With r²SCAN+rVV10, we obtain for TlAlS2 [C2/c] a static ε_r of 25.4.

Calculations on CuScSeS [C2/m] with r²SCAN, of the electrons alone, at long wavelengths yield an optical refractive index of 3.090 and an optical birefringence of 0.107.

Calculations on Ba2O5W [P4mm] with DFT (r2SCAN) yield a net magnetization of 0.00 μB per atom.

With r²SCAN, of the electrons alone, at long wavelengths, we obtain for KSbTe2 [C2/c] an optical birefringence of 1.084 and an optical refractive index of 2.811.

With a learned potential, we obtain for BaSi3 [P6_3/mmc] an energy of the lowest competing structure from a structure search relative to this crystal (both relaxed with an MLIP only) of 5 meV/atom.

Calculations on Cl4SrTl2 [Amm2] with r²SCAN+rVV10 yield a ΔE_f of -1.87 eV per atom.

Calculations on Al4Ca3Sc3Y2 [P4/mmm] with DFT (r2SCAN) yield a ΔE_f of -0.28 eV per atom.

With DFT (r2SCAN), we obtain for As2OYb4 [I4/mmm] a ρ of 9.28 g/cm3, an energy relative to the most stable decomposition products of 22 meV/atom, a cohesion energy of 4.28 eV per atom and a density of states at the Fermi level of 0.14 per eV per atom.

Calculations on Pd3Rb2S4 [Fmmm] with r²SCAN+rVV10 with independent particles and HSE06's gap, where absorption reaches 1 per μm (remark: by direct transitions alone, 0.15 eV above the indirect gap) yield a photon energy at α = 1 × 10⁴ cm⁻¹ of 2.30 eV.

With DFT (r2SCAN), we obtain for Pt8Tc [I4/mmm] a ΔE_f of -0.08 eV per atom.

With r²SCAN, from the Fermi surface, we obtain for GeLiY [P-62m] an average plasma frequency of 0.66 eV.

With DFT (r2SCAN), we obtain for double perovskite Ba2NbO6Y an ω_max(Γ) without LO-TO splitting of 808 cm-1. When Ba2NbO6Y (Fm-3m) is measured, the highest zone-centre phonon is 806 cm⁻¹ (powder, Raman).